Calculations on Na2Si6O13 (space group P21) with r2SCAN yield a calculated Eg of 5.60 eV. As measured, InTe (tetragonal TlSe-type, I4/mcm) has a band gap of 0.4 eV (77 K, scanning tunnelling spectroscopy). Calculations on InTe (space group Cmcm) with HSE06 yield a calculated Eg of 0.00 eV. With HSE06, we obtain for Zn5Si28P4 (space group P2/m) a calculated Eg of 0.85 eV. With HSE06, we obtain for NaBiSe2 (space group Fd-3m) a calculated Eg of 2.04 eV. Calculations on K16Mo7O29 (space group Pm) with r2SCAN yield a calculated Eg of 1.53 eV. Calculations on Mg4CdTe5 (space group P21) with r2SCAN+rVV10 yield a calculated Eg of 2.70 eV. With r2SCAN, we obtain for NaNb9C6S6 (space group P31m) a calculated Eg of 0.00 eV. With HSE06, we obtain for Na22Ge8Se7 (space group P-3) a calculated Eg of 1.82 eV. With HSE06, we obtain for LiBaAl3N4 (space group P-1) a calculated Eg of 3.68 eV. Calculations on VMn2Ir3Au2 (space group Pmma) with r2SCAN yield a calculated Eg of 0.00 eV. With r2SCAN, we obtain for Al3O4(OH) (space group C2) a calculated Eg of 6.80 eV. Calculations on NaUVO6 (space group P21/c) with r2SCAN yield a calculated Eg of 2.35 eV. Calculations on Dy4Sn3O12 (space group P-1) with HSE06 (remark: 4f levels left out) yield a calculated Eg of 4.38 eV. With HSE06+D3, we obtain for K4Na2(O2)3 (space group Pbca) a calculated Eg of 4.44 eV. Calculations on Co3O4 (space group Fd-3m) with HSE06 yield a calculated Eg of 3.46 eV. With r2SCAN+rVV10, we obtain for SrGaSbO (space group R3m) a calculated Eg of 1.34 eV. Calculations on Ca5Ta4O15 (space group P-3c1) with HSE06 yield a calculated Eg of 4.94 eV. With DD-RSH-CAM with spin-orbit coupling, we obtain for Cd2As2Te (space group P2221) a calculated Eg of 1.44 eV. With HSE06, we obtain for Li8Hf3TiN8 (space group Pm) a calculated Eg of 2.56 eV. Calculations on Nb3Bi2N (space group I4/mmm) with r2SCAN yield a calculated Eg of 0.00 eV. With HSE06, we obtain for Mg2Hf5O12 (space group P1) a calculated Eg of 6.12 eV. With r2SCAN, we obtain for Hf5Tl2B8 (space group P-6m2) a calculated Eg of 0.00 eV. With HSE06, we obtain for Ta2Co2GaSb (space group P-4m2) a calculated Eg of 0.98 eV. Calculations on Mg2CdZn2Se5 (space group Imm2) with HSEsol yield a calculated Eg of 2.35 eV. With HSE06, we obtain for CsGaOF2 (space group Pbcm) a calculated Eg of 5.57 eV. Calculations on Ti4NiCd4 (space group I4/mmm) with r2SCAN yield a calculated Eg of 0.00 eV. With r2SCAN, we obtain for D022 TaPt3 a calculated Eg of 0.00 eV. Calculations on MgHfSe3 (space group P6322) with HSE06 yield a calculated Eg of 1.40 eV. Experiment gives Lu2SiO5 (C2/c) an optical gap of 6.6 eV (8 K). With HSE06, we obtain for X2-Lu2SiO5 a calculated Eg of 6.32 eV. Calculations on BaNb2O4 (space group Pbcn) with HSE06 yield a calculated Eg of 1.44 eV. With r2SCAN, we obtain for Y12Co35AgB24 (space group Cmmm) a calculated Eg of 0.00 eV. Calculations on cubic RbCuF3 with r2SCAN yield a calculated Eg of 0.00 eV.